With r2SCAN, we obtain for Zn2SnGeP4 (#82) a formation energy from the elements of -0.28 eV per atom.
With r2SCAN+rVV10, we obtain for the (103) surface of AcSi2 (I41/amd) a WF of 3.90 eV.
With r2SCAN+rVV10, we obtain for RbTaMoSeS3 (#25) a volumetric mass density of 5.52 g/cm³, an E_hull (compound itself excluded from the hull) of -4 meV per atom and an atomization energy per atom of 5.09 eV per atom.
Calculations on Ba3YIn2O4 (#113) with r2SCAN yield a bulk modulus of 54 GPa.
Calculations on WO(PO4)F (#2) with HSE06+D3 yield a theoretical smallest direct band-gap energy Eg,dir of 4.83 eV, a theoretical fundamental gap including spin–orbit effects of 4.74 eV, a volumetric mass density of 5.04 g/cm³ and an E_hull (compound itself excluded from the hull) of -2 meV per atom.
Calculations on CoNbO4 (P2/c) with r2SCAN yield a cell volume per atom of 10.0 Å³/atom. Measurements on CoNbO4 (C2/m) find a volume of 11.76 Å³/atom (diffraction).
With the study of adsorption in HSE06 (starting from r2SCAN's structures), we obtain for a (001) slab of W2ReGa (#129) a hybrid-DFT (HSE06) adsorption energy for *H of -0.69 eV.
With the RPA on formation and cohesion (on r2SCAN's orbitals), we obtain for tantalum nitride (#189) a formation energy from exact exchange plus RPA correlation (EXX+RPA) of -1.25 eV per atom and a RPA cohesive energy of 7.67 eV per atom. Measurements on TaN (P-62m) find a cohesive energy of 7.8 eV per atom (hexagonal, atomization enthalpy at 298 K, thermochemical cycle). Measurements on TaN (phase not stated) find a formation enthalpy of -58.2 kcal/mol (298 K).